Relaxed structures from a DFT study of Au on Ge's site in GeSe (Pnma)

They can include metastable forms and reference structures, such as a clean host or a free molecule. Learned potentials proposed many of the starting structures, and made any amorphous part.

A periodic cell (AuGe23Se24, charge +1), relaxed in r2SCAN+rVV10 with forces of up to 0.12 eV/Å left:
48
Lattice="0 -3.7969 -9.0978 0 -11.3908 0 -10.9665 0 -4.5489" pbc="T T T"
Ge -9.647 -10.425 -13.085
Ge -9.666 -6.64 -13.061
Au -10.364 -14.224 -12.687
Se -9.27 -8.536 -11.451
Se -9.346 -12.163 -11.319
Se -9.354 -4.913 -11.291
Ge -6.861 -12.294 -10.919
Ge -6.855 -4.684 -10.918
Ge -6.751 -8.491 -10.844
Se -7.092 -10.395 -9.183
Se -7.038 -6.597 -9.155
Se -7.141 -2.798 -9.227
Se -3.6 -12.407 -9.069
Se -3.736 -8.599 -9.057
Se -3.557 -4.787 -9.064
Ge -9.573 -10.393 -8.684
Ge -9.515 -6.586 -8.705
Ge -9.596 -2.846 -8.684
Ge -4.086 -2.919 -7.482
Ge -4.146 -10.532 -7.419
Ge -4.134 -6.679 -7.42
Se -9.326 -12.333 -7.036
Se -9.318 -8.495 -6.979
Se -9.255 -4.717 -6.996
Se -1.707 -10.428 -6.702
Se -1.691 -6.667 -6.72
Se -1.645 -2.844 -6.678
Ge -6.817 -4.692 -6.306
Ge -6.996 -12.165 -6.112
Ge -6.976 -8.632 -6.117
Ge -1.293 -12.272 -5.016
Ge -1.382 -8.537 -5.006
Ge -1.281 -4.818 -5.009
Se -7.18 -6.589 -4.613
Se -7.202 -2.797 -4.62
Se -3.776 -12.402 -4.517
Se -7.844 -10.426 -4.494
Se -3.869 -8.588 -4.482
Se -3.739 -4.766 -4.457
Ge -4.142 -10.51 -2.823
Ge -4.149 -6.702 -2.8
Ge -4.082 -2.867 -2.787
Se -1.63 -10.449 -2.355
Se -1.642 -6.672 -2.196
Se -1.566 -2.867 -2.207
Ge -1.105 -8.648 -0.652
Ge -1.036 -0.87 -0.674
Ge -1.248 -4.773 -0.518

A periodic cell (AuGe23Se24, atomic moments summing to 0.7 μB), relaxed in r2SCAN+rVV10:
48
Lattice="0 -3.7969 -9.0978 0 -11.3908 0 -10.9665 0 -4.5489" pbc="T T T"
Ge -9.667 -10.434 -13.054
Ge -9.68 -6.622 -13.023
Au -10.477 -14.252 -12.779
Se -9.275 -8.533 -11.422
Se -9.375 -12.205 -11.327
Se -9.34 -4.866 -11.29
Ge -6.894 -12.302 -10.929
Ge -6.861 -4.696 -10.922
Ge -6.759 -8.488 -10.831
Ge -1.252 -8.554 -9.607
Se -7.073 -10.403 -9.176
Se -7.125 -2.809 -9.23
Se -7.035 -6.605 -9.138
Se -3.564 -4.777 -9.06
Se -3.618 -12.406 -9.044
Se -3.74 -8.588 -9.037
Ge -9.558 -10.406 -8.714
Ge -9.525 -6.596 -8.732
Ge -9.583 -2.853 -8.703
Ge -4.147 -2.923 -7.455
Ge -4.143 -10.524 -7.395
Ge -4.118 -6.667 -7.404
Se -9.329 -12.338 -7.057
Se -9.333 -8.499 -6.991
Se -9.283 -4.724 -7.002
Se -1.698 -10.441 -6.679
Se -1.676 -6.659 -6.698
Se -1.72 -2.85 -6.631
Ge -6.857 -4.698 -6.292
Ge -6.98 -8.623 -6.159
Ge -6.984 -12.169 -6.146
Ge -1.338 -12.29 -4.984
Ge -1.398 -8.543 -4.986
Ge -1.312 -4.802 -4.981
Se -7.835 -10.429 -4.551
Se -7.219 -6.6 -4.612
Se -7.239 -2.794 -4.623
Se -3.828 -12.397 -4.484
Se -3.89 -8.567 -4.468
Se -3.774 -4.774 -4.421
Ge -4.178 -10.497 -2.801
Ge -4.136 -6.706 -2.748
Ge -4.09 -2.872 -2.745
Se -1.66 -10.435 -2.351
Se -1.626 -6.664 -2.192
Se -1.567 -2.846 -2.191
Ge -1.059 -0.83 -0.654
Ge -1.117 -8.648 -0.614

A periodic cell (AuGe47Se48, charge -1), relaxed in r2SCAN+rVV10:
96
Lattice="-10.9665 0 9.0978 10.9665 0 9.0978 0 11.3908 9.0978" pbc="T T T"
Se -1.651 0.882 2.411
Ge -1.381 2.809 4.064
Se 3.849 0.981 4.479
Ge 1.362 0.974 5.021
Ge 1.371 4.805 5.031
Ge -4.163 0.925 6.306
Se 1.596 2.885 6.735
Se 1.594 6.729 6.792
Se -1.654 0.932 6.87
Se -1.652 4.743 6.87
Ge 4.082 2.896 7.271
Ge -1.401 2.838 8.563
Ge -1.367 6.647 8.558
Se 3.874 0.975 8.98
Se 3.863 4.786 8.996
Se -7.612 1.078 9.05
Se -3.912 2.831 9.128
Se -3.874 6.647 9.111
Se 7.234 2.755 9.161
Ge 1.381 0.978 9.557
Ge 1.369 4.801 9.561
Ge 1.303 8.684 9.701
Ge -4.157 0.928 10.838
Ge 6.877 4.691 10.82
Ge -4.179 4.75 10.815
Ge -4.15 8.52 10.831
Ge 6.853 0.874 10.886
Se 1.624 2.878 11.253
Se 1.617 6.666 11.278
Se -1.643 0.927 11.36
Se -1.657 4.741 11.364
Se -1.654 8.517 11.424
Se 1.513 10.476 11.402
Se -9.409 3.053 11.589
Ge 4.124 2.879 11.813
Ge 4.121 6.697 11.815
Ge 3.951 10.48 11.808
Ge -6.932 2.929 11.907
Ge -6.823 6.721 11.958
Ge -1.358 2.831 13.052
Ge -1.319 6.611 13.085
Ge -1.358 10.38 13.173
Se 3.878 0.984 13.53
Se 3.897 4.787 13.493
Se -3.873 2.846 13.611
Se 3.88 8.543 13.558
Se -7.114 8.626 13.627
Se 7.081 2.836 13.7
Se -7.073 4.842 13.68
Se -3.815 6.586 13.749
Se 7.127 6.617 13.655
Se -3.871 10.385 13.736
Ge 1.403 4.827 14.012
Ge 1.384 1.002 14.064
Ge 1.382 8.584 14.06
Ge -4.266 0.897 15.232
Ge 6.817 8.526 15.323
Ge -4.081 4.661 15.41
Ge 6.813 4.743 15.387
Ge -4.131 8.484 15.442
Se 1.7 2.943 15.661
Se -1.754 0.844 15.781
Se 1.617 6.654 15.798
Se 1.609 10.454 15.814
Se 9.321 8.533 15.932
Se -1.535 4.626 16.004
Se -1.626 8.486 16
Ge 4.075 6.625 16.412
Ge -6.904 6.767 16.439
Ge 4.101 10.447 16.378
Ge 4.132 2.832 16.521
Ge -6.969 10.624 16.528
Ge -1.35 2.605 17.467
Ge 9.647 10.438 17.594
Ge -1.329 6.59 17.713
Ge -1.39 10.416 17.67
Se 3.851 8.555 18.095
Se 3.82 4.767 18.171
Se -3.846 6.576 18.203
Se -7.165 8.662 18.169
Se -3.904 10.43 18.215
Se 7.137 10.416 18.251
Au 0.792 1.837 18.392
Ge 1.371 8.578 18.697
Ge 1.338 4.782 18.865
Ge -4.176 8.498 19.89
Se -1.655 8.504 20.442
Se 1.639 10.485 20.369
Se -1.618 4.706 20.512
Se 1.654 6.775 20.462
Ge 4.137 10.466 20.967
Ge -1.37 10.4 22.145
Ge -1.328 6.632 22.178
Se -3.893 10.386 22.663
Ge 1.335 8.601 23.259
Se 1.559 10.52 24.915

A periodic cell (AuGe47Se48, charge -3), relaxed in r2SCAN+rVV10:
96
Lattice="-10.9665 0 9.0978 10.9665 0 9.0978 0 11.3908 9.0978" pbc="T T T"
Se -1.81 0.942 2.552
Ge -1.421 2.845 4.137
Se 3.879 0.954 4.487
Ge 1.393 0.948 5.024
Ge 1.388 4.755 5.017
Ge -4.141 0.938 6.383
Se 1.661 2.86 6.728
Se 1.64 6.663 6.793
Se -1.629 0.936 6.917
Se -1.647 4.714 6.884
Ge 4.168 2.864 7.304
Ge -1.335 6.712 8.455
Ge -1.367 2.853 8.598
Se 3.882 0.947 8.993
Se 3.897 4.742 9.024
Se -7.175 0.947 9.135
Se 7.36 2.759 9.076
Se -3.826 6.709 9.124
Se -3.861 2.864 9.154
Ge 1.38 0.947 9.566
Ge 1.392 4.74 9.587
Ge 1.367 8.575 9.74
Au -10.402 0.955 9.766
Ge 6.735 0.938 10.687
Ge -4.187 0.934 10.83
Ge 6.911 4.593 10.752
Ge -4.096 4.817 10.838
Ge -4.056 8.683 10.755
Se 1.644 2.828 11.272
Se 1.645 6.586 11.331
Se -1.649 0.936 11.389
Se -1.61 4.78 11.416
Se -1.614 8.606 11.445
Se -9.378 2.92 11.477
Se 1.584 10.369 11.48
Ge 4.149 2.824 11.897
Ge -6.912 2.873 11.869
Ge 4.155 6.6 11.912
Ge -6.82 6.688 11.911
Ge 4.048 10.419 11.875
Ge -1.363 2.851 13.09
Ge -1.39 6.663 13.175
Ge -1.42 10.426 13.231
Se 3.841 0.943 13.6
Se 3.839 4.704 13.602
Se -7.071 4.799 13.622
Se 7.05 6.555 13.617
Se -3.914 6.712 13.611
Se 3.901 8.484 13.623
Se -7.132 8.578 13.605
Se -3.849 2.846 13.662
Se 7.047 2.842 13.784
Se -3.92 10.431 13.782
Ge 1.392 8.535 14.106
Ge 1.322 0.947 14.19
Ge 1.324 4.726 14.199
Ge -4.054 4.783 15.339
Ge 6.916 8.481 15.347
Ge -4.005 0.941 15.42
Ge 6.797 4.757 15.429
Ge -4.167 8.51 15.424
Se -1.597 4.868 15.711
Se 9.37 8.403 15.722
Se -1.471 0.942 15.768
Se 1.657 10.428 15.825
Se 1.649 2.836 15.887
Se 1.64 6.623 15.882
Se -1.645 8.553 15.972
Ge 4.166 10.425 16.396
Ge 4.129 6.588 16.453
Ge -6.837 6.701 16.463
Ge 4.194 2.757 16.591
Ge -6.774 10.531 16.595
Ge -1.323 6.558 17.54
Ge -0.776 2.631 17.555
Ge 10.213 10.655 17.557
Ge -1.364 10.411 17.694
Se 3.892 8.542 18.112
Se 3.879 4.718 18.21
Se -3.818 6.565 18.216
Se -7.089 8.57 18.217
Se -3.858 10.402 18.245
Se 7.357 10.514 18.171
Ge 1.39 8.546 18.682
Ge 1.37 4.709 18.832
Ge -4.097 8.45 19.929
Se 1.64 6.7 20.422
Se 1.645 10.456 20.367
Se -1.617 4.665 20.546
Se -1.611 8.486 20.519
Ge 4.149 10.454 20.995
Ge -1.364 10.416 22.19
Ge -1.392 6.606 22.28
Se -3.846 10.424 22.77
Ge 1.319 8.554 23.304
Se 1.647 10.448 24.988

A periodic cell (AuGe47Se48, charge -2, atomic moments summing to 0.6 μB), relaxed in r2SCAN+rVV10:
96
Lattice="-10.9665 0 9.0978 10.9665 0 9.0978 0 11.3908 9.0978" pbc="T T T"
Se -1.795 0.942 2.571
Ge -1.401 2.872 4.149
Se 3.871 0.952 4.435
Ge 1.39 0.949 4.998
Ge 1.395 4.765 4.999
Ge -4.138 0.937 6.357
Se 1.654 2.855 6.705
Se 1.648 6.666 6.76
Se -1.625 0.938 6.891
Se -1.628 4.747 6.866
Ge 4.152 2.864 7.268
Ge -1.312 6.706 8.484
Ge -1.356 2.859 8.573
Se 3.905 0.944 8.965
Se 3.901 4.737 8.997
Se -7.216 0.949 9.078
Se 7.353 2.77 9.102
Se -3.856 2.868 9.113
Se -3.815 6.707 9.1
Ge 1.405 0.947 9.549
Ge 1.399 4.738 9.566
Ge 1.363 8.578 9.682
Au -10.574 0.952 9.811
Ge 6.755 0.94 10.738
Ge -4.184 0.941 10.791
Ge 6.907 4.637 10.777
Ge -4.108 4.804 10.804
Ge -4.06 8.636 10.769
Se -1.644 0.94 11.348
Se 1.653 2.83 11.258
Se 1.645 6.603 11.291
Se -9.403 2.91 11.401
Se -1.611 4.773 11.373
Se -1.608 8.58 11.441
Se 1.555 10.383 11.405
Ge -6.931 2.857 11.805
Ge 4.028 10.436 11.807
Ge 4.154 2.838 11.865
Ge 4.15 6.619 11.872
Ge -6.816 6.668 11.874
Ge -1.348 2.845 13.047
Ge -1.351 6.645 13.124
Ge -1.395 10.401 13.239
Se 3.876 0.944 13.561
Se -3.845 2.853 13.614
Se 3.863 4.722 13.566
Se -7.074 4.775 13.574
Se 7.097 6.609 13.647
Se -3.862 6.663 13.647
Se 3.892 8.509 13.57
Se -7.106 8.561 13.568
Se 7.069 2.858 13.768
Se -3.893 10.411 13.766
Ge 1.393 8.525 14.094
Ge 1.374 0.946 14.151
Ge 1.354 4.717 14.158
Ge -4.088 0.943 15.319
Ge -4.045 4.738 15.349
Ge 6.919 8.534 15.346
Ge 6.817 4.774 15.426
Ge -4.146 8.494 15.424
Se -1.56 0.943 15.743
Se 1.672 2.834 15.841
Se -1.559 4.777 15.81
Se 9.404 8.495 15.806
Se 1.646 10.434 15.805
Se 1.648 6.62 15.851
Se -1.626 8.525 15.969
Ge 4.131 6.596 16.418
Ge -6.836 6.693 16.432
Ge 4.146 10.424 16.356
Ge 4.196 2.757 16.54
Ge -6.772 10.529 16.547
Ge -0.994 2.649 17.544
Ge 9.993 10.632 17.545
Ge -1.312 6.568 17.588
Ge -1.36 10.413 17.678
Se 3.904 8.547 18.086
Se 3.873 4.724 18.166
Se -3.815 6.567 18.204
Se -7.099 8.562 18.176
Se -3.861 10.405 18.215
Se 7.36 10.507 18.2
Ge 1.407 8.543 18.656
Ge 1.372 4.708 18.77
Ge -4.111 8.467 19.906
Se 1.651 10.451 20.349
Se 1.65 6.682 20.381
Se -1.61 4.693 20.547
Se -1.613 8.498 20.471
Ge 4.149 10.443 20.963
Ge -1.35 10.425 22.145
Ge -1.357 6.632 22.229
Se -3.847 10.425 22.713
Ge 1.35 8.565 23.264
Se 1.669 10.45 24.943

A periodic cell (AuGe23Se24, charge -1), relaxed in r2SCAN+rVV10 with forces of up to 0.12 eV/Å left:
48
Lattice="0 -3.7969 -9.0978 0 -11.3908 0 -10.9665 0 -4.5489" pbc="T T T"
Au -8.825 -14.273 -12.71
Se -9.261 -8.503 -11.483
Se -9.415 -12.149 -11.341
Se -9.54 -4.859 -11.346
Ge -6.967 -12.244 -10.854
Ge -7.043 -4.714 -10.91
Ge -6.791 -8.468 -10.807
Ge -1.318 -12.4 -9.619
Ge -1.307 -8.56 -9.61
Ge -1.352 -4.761 -9.616
Se -7.201 -2.815 -9.199
Se -3.804 -12.406 -9.076
Se -7.136 -10.343 -9.099
Se -3.801 -8.597 -9.08
Se -7.11 -6.582 -9.144
Se -3.834 -4.803 -9.087
Ge -9.625 -10.4 -8.606
Ge -9.609 -6.642 -8.585
Ge -9.646 -2.81 -8.588
Ge -4.142 -10.512 -7.411
Ge -4.2 -6.717 -7.404
Ge -4.176 -2.918 -7.394
Se -9.291 -12.289 -6.913
Se -9.337 -8.521 -6.858
Se -9.307 -4.72 -6.922
Se -1.676 -10.473 -6.77
Se -1.707 -6.675 -6.771
Se -1.681 -2.891 -6.79
Ge -6.793 -12.347 -6.47
Ge -6.829 -8.384 -6.474
Ge -6.852 -4.676 -6.243
Ge -1.301 -12.394 -5.109
Ge -1.29 -8.566 -5.101
Ge -1.317 -4.769 -5.113
Se -6.781 -10.366 -4.959
Se -7.141 -6.619 -4.616
Se -7.191 -2.731 -4.631
Se -3.776 -12.426 -4.546
Se -3.754 -8.578 -4.517
Se -3.8 -4.808 -4.498
Ge -9.61 -6.629 -4.021
Ge -9.667 -2.809 -4.026
Ge -4.2 -10.52 -2.9
Ge -4.122 -6.716 -2.823
Ge -4.14 -2.914 -2.84
Se -1.711 -10.48 -2.218
Se -1.652 -6.68 -2.18
Se -1.662 -2.877 -2.195

A periodic cell (AuGe23Se24, charge -1), relaxed in r2SCAN+rVV10 with forces of up to 0.13 eV/Å left:
48
Lattice="0 -3.7969 -9.0978 0 -11.3908 0 -10.9665 0 -4.5489" pbc="T T T"
Ge -9.712 -10.446 -12.98
Ge -9.719 -6.619 -12.965
Au -10.617 -14.315 -12.77
Se -9.265 -8.527 -11.369
Se -9.402 -12.208 -11.258
Se -9.334 -4.866 -11.239
Ge -6.935 -12.289 -10.914
Ge -6.864 -4.697 -10.925
Ge -6.741 -8.492 -10.787
Se -7.098 -2.816 -9.217
Se -7.038 -10.403 -9.125
Se -7.006 -6.609 -9.102
Se -3.583 -12.389 -9.012
Se -3.689 -8.58 -8.999
Se -3.501 -4.795 -9.044
Ge -9.553 -10.414 -8.78
Ge -9.519 -6.614 -8.775
Ge -9.569 -2.868 -8.735
Ge -4.106 -10.512 -7.353
Ge -4.064 -6.658 -7.369
Ge -4.142 -2.933 -7.442
Se -9.359 -12.353 -7.089
Se -9.352 -8.503 -7.017
Se -9.309 -4.739 -7.02
Se -1.676 -10.442 -6.615
Se -1.651 -6.678 -6.623
Se -1.73 -2.855 -6.574
Ge -6.912 -4.712 -6.271
Ge -7.028 -8.626 -6.173
Ge -7.031 -12.161 -6.146
Ge -1.393 -12.308 -4.92
Ge -1.423 -8.559 -4.895
Ge -1.358 -4.807 -4.909
Se -7.931 -10.427 -4.576
Se -7.281 -6.61 -4.596
Se -7.306 -2.807 -4.615
Se -3.885 -12.384 -4.432
Se -3.924 -8.569 -4.437
Se -3.84 -4.781 -4.412
Ge -4.164 -10.485 -2.73
Ge -4.139 -6.7 -2.705
Ge -4.077 -2.884 -2.701
Se -1.632 -10.425 -2.318
Se -1.621 -6.657 -2.21
Se -1.553 -2.882 -2.224
Ge -0.974 -0.859 -0.652
Ge -1.065 -8.632 -0.558
Ge -1.204 -4.774 -0.529

A periodic cell (AuGe47Se48, charge -1), relaxed in r2SCAN+rVV10:
96
Lattice="-10.9665 0 9.0978 10.9665 0 9.0978 0 11.3908 9.0978" pbc="T T T"
Se -1.785 0.94 2.556
Ge -1.392 2.891 4.141
Se 3.86 0.951 4.393
Ge 1.385 0.945 4.975
Ge 1.378 4.756 4.998
Ge -4.136 0.931 6.335
Se 1.629 2.839 6.699
Se -1.617 0.939 6.847
Se 1.634 6.655 6.753
Se -1.612 4.783 6.852
Ge 4.122 2.854 7.263
Ge -1.346 2.862 8.54
Ge -1.315 6.7 8.538
Se 3.896 0.944 8.971
Se -7.281 0.955 9.038
Se 3.892 4.73 8.994
Se 7.271 2.78 9.145
Se -3.858 2.863 9.073
Se -3.831 6.692 9.092
Ge 1.394 0.939 9.571
Ge 1.393 4.734 9.557
Ge 1.356 8.57 9.631
Au -10.647 0.949 9.859
Ge -4.196 0.941 10.746
Ge 6.752 0.927 10.81
Ge 6.878 4.684 10.82
Ge -4.13 4.77 10.781
Ge -4.085 8.57 10.812
Se -1.645 0.942 11.327
Se 1.643 2.834 11.269
Se -1.618 4.752 11.342
Se 1.628 6.614 11.268
Se 1.521 10.389 11.34
Se -9.429 2.916 11.357
Se -1.616 8.548 11.441
Ge 4.011 10.458 11.743
Ge -6.952 2.861 11.772
Ge 4.131 6.643 11.842
Ge 4.148 2.852 11.854
Ge -6.832 6.656 11.869
Ge -1.349 2.83 13.025
Ge -1.326 6.607 13.092
Ge -1.391 10.375 13.24
Se 3.878 4.747 13.548
Se 3.88 8.541 13.528
Se 3.891 0.948 13.553
Se -3.864 2.85 13.587
Se -7.087 4.76 13.563
Se -7.096 8.547 13.573
Se 7.077 2.876 13.748
Se -3.829 6.59 13.698
Se 7.131 6.663 13.679
Se -3.887 10.379 13.751
Ge 1.392 0.951 14.13
Ge 1.377 4.722 14.135
Ge 1.387 8.526 14.079
Ge -4.195 0.933 15.247
Ge -4.074 4.665 15.375
Ge 6.828 4.793 15.421
Ge -4.131 8.46 15.437
Ge 6.893 8.581 15.364
Se -1.668 0.93 15.745
Se 1.668 2.838 15.82
Se 1.633 6.629 15.832
Se 1.635 10.433 15.787
Se 9.42 8.594 15.912
Se -1.539 4.666 15.951
Se -1.608 8.483 15.967
Ge 4.112 6.614 16.406
Ge -6.851 6.679 16.414
Ge 4.128 10.43 16.364
Ge 4.173 2.764 16.506
Ge -6.794 10.534 16.509
Ge -1.197 2.643 17.541
Ge 9.797 10.603 17.549
Ge -1.351 10.413 17.648
Ge -1.32 6.574 17.668
Se 3.867 4.736 18.145
Se -7.111 8.561 18.147
Se 3.888 8.554 18.086
Se -3.839 6.569 18.202
Se -3.865 10.405 18.173
Se 7.273 10.474 18.241
Ge 1.371 4.722 18.742
Ge 1.39 8.552 18.669
Ge -4.134 8.494 19.884
Se 1.633 6.678 20.378
Se -1.62 8.515 20.441
Se 1.641 10.444 20.38
Se -1.619 4.718 20.539
Ge 4.145 10.436 20.964
Ge -1.354 10.438 22.122
Ge -1.33 6.66 22.195
Se -3.867 10.414 22.681
Ge 1.368 8.561 23.245
Se 1.666 10.453 24.925

A periodic cell (AuGe23Se24, charge -1), relaxed in r2SCAN+rVV10 with forces of up to 0.10 eV/Å left:
48
Lattice="0 -3.7969 -9.0978 0 -11.3908 0 -10.9665 0 -4.5489" pbc="T T T"
Au -9.683 -14.175 -12.025
Se -9.236 -8.495 -11.582
Se -9.374 -5.081 -11.377
Se -9.351 -11.901 -11.316
Ge -6.895 -4.751 -10.865
Ge -6.886 -12.194 -10.85
Ge -6.77 -8.48 -10.841
Ge -1.321 -12.409 -9.601
Ge -1.294 -8.56 -9.604
Ge -1.304 -4.721 -9.615
Se -7.187 -2.79 -9.226
Se -3.815 -12.383 -9.062
Se -7.106 -10.326 -9.115
Se -3.772 -8.597 -9.051
Se -7.066 -6.629 -9.131
Se -3.792 -4.82 -9.07
Ge -9.619 -2.812 -8.583
Ge -9.593 -10.363 -8.503
Ge -9.546 -6.701 -8.531
Ge -4.159 -10.506 -7.374
Ge -4.144 -6.716 -7.375
Ge -4.259 -2.927 -7.426
Se -9.236 -12.294 -6.9
Se -9.212 -4.738 -6.929
Se -9.212 -8.53 -6.766
Se -1.682 -10.47 -6.741
Se -1.664 -6.674 -6.735
Se -1.785 -2.881 -6.75
Ge -6.725 -12.192 -6.286
Ge -6.727 -4.702 -6.32
Ge -6.685 -8.568 -6.234
Ge -1.342 -12.375 -5.079
Ge -1.301 -8.578 -5.054
Ge -1.319 -4.76 -5.08
Se -7.066 -2.785 -4.673
Se -7.083 -10.401 -4.618
Se -7.028 -6.588 -4.61
Se -3.807 -12.408 -4.521
Se -3.786 -8.574 -4.502
Se -3.776 -4.805 -4.473
Ge -9.518 -6.571 -4.158
Ge -9.548 -2.863 -4.185
Ge -4.3 -10.507 -2.894
Ge -4.118 -6.711 -2.793
Ge -4.119 -2.908 -2.81
Se -1.746 -10.468 -2.202
Se -1.633 -6.683 -2.172
Se -1.635 -2.858 -2.18

A periodic cell (AuGe47Se48, charge -1), relaxed in r2SCAN+rVV10:
96
Lattice="-10.9665 0 9.0978 10.9665 0 9.0978 0 11.3908 9.0978" pbc="T T T"
Se -1.643 0.964 2.279
Ge -1.364 2.86 3.98
Se 3.823 0.956 4.522
Ge 1.343 0.961 5.056
Ge 1.352 4.799 5.088
Ge -4.144 0.961 6.256
Se -1.64 0.961 6.843
Se 1.598 2.869 6.762
Se -1.634 4.764 6.849
Se 1.609 6.692 6.825
Ge 4.097 2.861 7.325
Ge -1.332 2.862 8.539
Ge -1.36 6.66 8.552
Se -6.852 0.958 8.819
Se 3.843 0.958 9.022
Se 3.844 4.747 9.046
Se -3.825 2.872 9.103
Se 7.093 2.863 9.133
Se -3.871 6.658 9.119
Ge 1.343 0.959 9.616
Ge 1.347 4.733 9.629
Ge 1.337 8.556 9.673
Au -8.916 0.95 10.166
Ge -4.177 0.962 10.774
Ge 6.825 0.965 10.841
Ge -4.149 4.751 10.811
Ge 6.801 4.768 10.822
Ge -4.166 8.553 10.817
Se 1.619 2.839 11.325
Se 1.613 6.609 11.32
Se -1.654 0.962 11.395
Se -1.644 4.756 11.398
Se -1.667 8.546 11.392
Se -9.502 3.033 11.488
Se 1.465 10.273 11.501
Ge -7.01 2.905 11.919
Ge 4.121 2.852 11.914
Ge 4.108 6.637 11.922
Ge -6.864 6.67 11.917
Ge 3.962 10.401 11.92
Ge -1.377 2.853 13.096
Ge -1.361 6.657 13.093
Ge -1.362 10.461 13.077
Se 3.845 0.958 13.62
Se 3.829 4.741 13.605
Se -7.137 8.565 13.6
Se -3.882 2.861 13.665
Se 7.09 2.868 13.666
Se -7.104 4.807 13.662
Se -3.864 6.65 13.669
Se 7.104 6.669 13.684
Se 3.869 8.499 13.67
Se -3.876 10.453 13.659
Ge 1.337 0.958 14.207
Ge 1.316 4.718 14.227
Ge 1.361 8.503 14.181
Ge -4.146 0.967 15.37
Ge -4.149 4.755 15.37
Ge 6.818 4.758 15.377
Ge -4.151 8.557 15.363
Ge 6.833 8.568 15.383
Se 1.637 2.829 15.919
Se 1.606 6.614 15.923
Se -1.639 8.55 15.941
Se 1.598 10.441 15.854
Se -1.647 0.968 15.965
Se -1.64 4.755 15.952
Se 9.337 8.57 15.961
Ge 4.161 2.912 16.355
Ge -6.806 10.395 16.354
Ge 4.094 10.45 16.418
Ge 4.099 6.622 16.492
Ge -6.864 6.692 16.493
Ge -1.362 6.66 17.643
Ge -1.33 10.453 17.633
Ge -1.365 2.872 17.673
Ge 9.609 10.461 17.677
Se 3.845 8.566 18.144
Se 3.856 4.707 18.188
Se -3.871 6.665 18.222
Se -7.114 8.6 18.188
Se -3.823 10.442 18.204
Se 7.097 10.462 18.229
Ge 1.346 8.573 18.721
Ge 1.34 4.751 18.762
Ge -4.145 8.566 19.916
Se 1.611 6.7 20.414
Se 1.618 10.468 20.421
Se -1.668 4.777 20.5
Se -1.642 8.561 20.502
Ge 4.119 10.457 21.01
Ge -1.361 6.666 22.202
Ge -1.373 10.467 22.197
Se -3.878 10.462 22.771
Ge 1.321 8.586 23.323
Se 1.637 10.481 25.013

A periodic cell (AuGe47Se48, charge -2, atomic moments summing to 0.6 μB), relaxed in r2SCAN+rVV10:
96
Lattice="-10.9665 0 9.0978 10.9665 0 9.0978 0 11.3908 9.0978" pbc="T T T"
Se -1.813 0.95 2.595
Ge -1.415 2.886 4.174
Se 3.863 0.964 4.442
Ge 1.38 0.962 4.995
Ge 1.378 4.773 4.996
Ge -4.164 0.939 6.371
Se 1.633 2.869 6.711
Se 1.619 6.672 6.77
Se -1.645 0.947 6.899
Se -1.64 4.754 6.882
Ge 4.135 2.88 7.271
Ge -1.341 6.71 8.506
Ge -1.375 2.862 8.59
Se 3.893 0.957 8.971
Se 3.887 4.75 9.006
Se -7.223 0.958 9.077
Se 7.331 2.763 9.12
Se -3.88 2.87 9.119
Se -3.844 6.705 9.123
Ge 1.392 0.954 9.546
Ge 1.383 4.749 9.569
Ge 1.342 8.585 9.68
Au -10.635 0.956 9.852
Ge -4.201 0.941 10.793
Ge 6.737 0.937 10.765
Ge 6.893 4.638 10.795
Ge -4.123 4.797 10.825
Ge -4.072 8.628 10.805
Se 1.629 2.836 11.26
Se 1.617 6.615 11.299
Se -1.662 0.937 11.357
Se -9.423 2.918 11.404
Se -1.621 4.77 11.386
Se 1.535 10.386 11.411
Se -1.615 8.581 11.457
Ge -6.946 2.869 11.809
Ge 4.016 10.451 11.808
Ge 4.131 2.852 11.867
Ge 4.126 6.629 11.878
Ge -6.85 6.675 11.875
Ge -1.372 2.838 13.064
Ge -1.374 6.636 13.146
Ge -1.415 10.396 13.261
Se 3.86 0.953 13.564
Se -3.869 2.85 13.624
Se 3.855 4.731 13.578
Se -7.083 4.786 13.587
Se 3.877 8.523 13.576
Se -7.125 8.568 13.573
Se 7.072 6.608 13.651
Se -3.891 6.657 13.653
Se 7.051 2.863 13.784
Se -3.916 10.411 13.773
Ge 1.374 8.536 14.087
Ge 1.356 0.954 14.162
Ge 1.343 4.719 14.161
Ge -4.1 0.936 15.331
Ge -4.058 4.734 15.363
Ge 6.799 4.781 15.441
Ge -4.17 8.489 15.432
Ge 6.9 8.533 15.357
Se -1.575 0.942 15.762
Se -1.568 4.777 15.817
Se 9.385 8.497 15.82
Se 1.624 10.44 15.805
Se 1.654 2.837 15.852
Se 1.618 6.625 15.853
Se -1.642 8.524 15.979
Ge 4.106 6.606 16.414
Ge -6.861 6.706 16.436
Ge 4.128 10.436 16.36
Ge 4.179 2.766 16.54
Ge -6.787 10.534 16.549
Ge -1.029 2.651 17.566
Ge -1.333 6.569 17.605
Ge 9.957 10.629 17.574
Ge -1.375 10.418 17.686
Se 3.891 8.555 18.09
Se 3.869 4.735 18.169
Se -3.842 6.564 18.213
Se -7.113 8.574 18.188
Se -3.881 10.4 18.218
Se 7.33 10.501 18.225
Ge 1.387 8.552 18.65
Ge 1.366 4.712 18.764
Ge -4.132 8.465 19.915
Se 1.617 6.69 20.38
Se 1.625 10.456 20.354
Se -1.632 8.501 20.481
Se -1.618 4.695 20.556
Ge 4.124 10.45 20.964
Ge -1.377 6.638 22.246
Ge -1.369 10.426 22.161
Se -3.869 10.42 22.72
Ge 1.332 8.58 23.277
Se 1.651 10.463 24.962
